DFT results

## AgLu2Mg in No. 225
HSE06 results
lowest optical phonon frequency at Γ (imaginary shown as negative): 69.83 cm^-1

## PtMoW2 in No. 47
r2SCAN+rVV10 results
enthalpy of formation: 0.12 eV/atom

## scheelite VScO4
HSEsol results
calculated direct gap E_g,dir: 4.107 eV
measured: VScO4 (I41/amd): optical gap 3.49 eV (77 K, lowest band of the luminescence excitation spectrum)

## In6CdZn2Y3 in No. 12, -1% [010] uniaxial strain
SOGGA11 results
DOS within ~0.4 eV of E_F: 0.395 states/eV per atom
strain energy E_s: 0.990 meV atom⁻¹
uniaxial stress (tension positive): -0.900 GPa

## K2NiF4-type ZrBa2O4, (001) in-plane biaxial strain of -4.5%
RS-DDH+SOC results
calculated E_g: 5.41 eV

## ZnAuLaCa in No. 216
SOGGA results
DOS within ~0.2 eV of E_F: 0.668 states/eV per atom
mean Fermi velocity ⟨v_F⟩: 4.239 10⁵ m/s
Hill shear modulus: 25.73 GPa
VRH Young's modulus: 67.50 GPa
c11: 86.62 GPa
c12: 46.33 GPa

## eta-Sn4Au in No. 68
r2SCAN results
atomic volume: 25.5 Å³/atom
measured: Sn4Au (Aea2): volume 24.84 Å³/atom (diffraction)

## Sn2CuNiCo in No. 156, (11-20) in-plane biaxial strain of +1%
CHGNet 0.3.0 (machine-learned potential) results
strain energy E_s: 0.917 meV atom⁻¹
mean in-plane normal stress in the tension-positive convention: 0.968 GPa